WC predicts that KAsO3 [R-3] has a calculated band gap of 3.30 eV. r2SCAN+D3(BJ)-ATM predicts that Ba2HgO2Cl2 [#12] has a volume of 24.6 Å³/atom. rVV10 gives Sr2SnI6 [#12] (+3% isotropic strain within the (001) plane) a lowest optical phonon at the zone centre (negative if imaginary) of 16.04 cm⁻¹. DFT (r2SCAN) predicts that Li2ZnSnSe2Te2 [#5] (in the Li2CdSnSe2Te2 lattice) (remark: without LO-TO splitting) has a highest zone-center phonon of 314 cm-1. DFT (r2SCAN) predicts that Ag2VPO6 [#12] (+2% equibiaxial strain in (010), other strain components zero) has an energy relative to the unstrained cell of 4.568 meV/atom and a mean in-plane stress, positive in tension of 2.838 GPa. DFT (r2SCAN) gives InAlPBi [#115] (remark: without LO-TO splitting) a highest zone-center phonon of 361 cm-1. DFT (r2SCAN) predicts that CdHgZn3S3Te2 [#8] has a volume of 25.1 Å³/atom. HSEsol predicts that Ti6In2ON [#225] has a calculated band gap of 0.00 eV. r2SCAN+SOC gives HfTaNb2N4 [P4mm] a volume of 10.9 Å³/atom. DFT (r2SCAN) gives Pb4Cd2Se5Te [P-3m1] an electron effective mass of 0.17 m_e. LAK predicts that Mg5Zn [#155] has a density of states within about 0.2 eV of the Fermi level of 0.291 states/eV per atom. DFT (PBEsol) predicts that La2GaNiO6 [#148] has a density of 7.336 g/cm³, a mean distance to the nearest neighbour of 2.035 Å, a lattice constant a of 5.483 Å, a lattice constant c of 13.10 Å and a mean distance from the Ga site to its 6 nearest neighbours of 1.963 Å. DFT (r2SCAN) predicts that TaTiSi [I4/mmm] has a volume of 15.5 Å³/atom. DFT (r2SCAN) predicts that Al4NP2As [#160] (in the Ga4NP2As lattice) (remark: without LO-TO splitting) has a highest zone-center phonon of 698 cm-1. WC predicts that Sr2TeCl2 [#164] has a volume of 31.0 Å³/atom. WC gives Cs2ZrBr3Cl3 [#1] (remark: doubtful) an electron effective mass of 2.09 m_e. HISS predicts that Ta3Ga [#123] (remark: doubtful) has a mean Fermi velocity of 3.726 10⁵ m/s. DFT-LDA predicts that Fe6MnPdB4 [#38] (remark: doubtful: it includes the strain energy of another functional's geometry) has an energy of mixing from Fe3MnB2 and Fe3PdB2 in the Fmm2 structure of -2.097 meV/atom. DFT (PBEsol) predicts that CaRhAg [#74] (remark: without LO-TO splitting) has a highest zone-center phonon of 250 cm-1. MACE-MPA-0+D3(BJ) (machine-learned potential) gives HfSnPt2Se8 [#10] a shear modulus (Hill average) of 19.93 GPa, a Young's modulus (Hill average) of 52.38 GPa and a Poisson's ratio (Hill average) of 0.314. PET-OMAD-S (machine-learned potential) predicts that Mg2SnSiN4 [#82] has a bulk modulus of 147 GPa. DFT (r2SCAN) predicts that Mg4ZnS3Se2 [#160] (-1% isotropic strain within the (0001) plane) has a strain normal to the (0001) plane of 0.728 %. hybrid DFT (HSE06) gives Hf6N2O [P-31m] a density of states within about 0.2 eV of the Fermi level of 0.502 states/eV per atom. optB88-vdW gives silver gallium diselenide [#31] (remark: doubtful: it includes the strain energy of another functional's geometry) an energy relative to the I-42d structure of 72.74 meV/atom. DFT (PBEsol) predicts that La2AuZnAg2 [Cm] has a volume of 22.9 Å³/atom. PBEsol+SOC gives PtPdAgAl [#99] a calculated band gap of 0.00 eV. DFT (r2SCAN) predicts that Al2Ga2SbAs3 [Pmm2] (+1.5% biaxial strain in the (001) plane, other dimensions held) (remark: without LO-TO splitting) has a highest zone-center phonon of 364 cm-1. rVV10 gives Ge3TeSe8 [#166] (in the Sn3TeSe8 lattice) (remark: without LO-TO splitting) a highest zone-center phonon of 223 cm-1. mTASK predicts that BiSbTe5 [Cm] has a calculated smallest direct gap of 0.933 eV. When unstrained ScNbO4 (monoclinic wolframite-type, P2/c) is measured, the band gap is 4.8 eV (powder, UV-vis diffuse reflectance). r2SCAN0 gives wolframite-type scandium orthoniobate (+2% isotropic strain within the (001) plane) a calculated band gap of 6.19 eV. r2SCAN+D3(BJ) predicts that TiClI3 [#186] (pressure: 1.5 GPa) (remark: without LO-TO splitting) has a highest zone-center phonon of 463 cm-1. DFT (r2SCAN) predicts that GaBNP [#26] (-2.4% strain applied along the [100] axis) has a volume of 11.6 Å³/atom.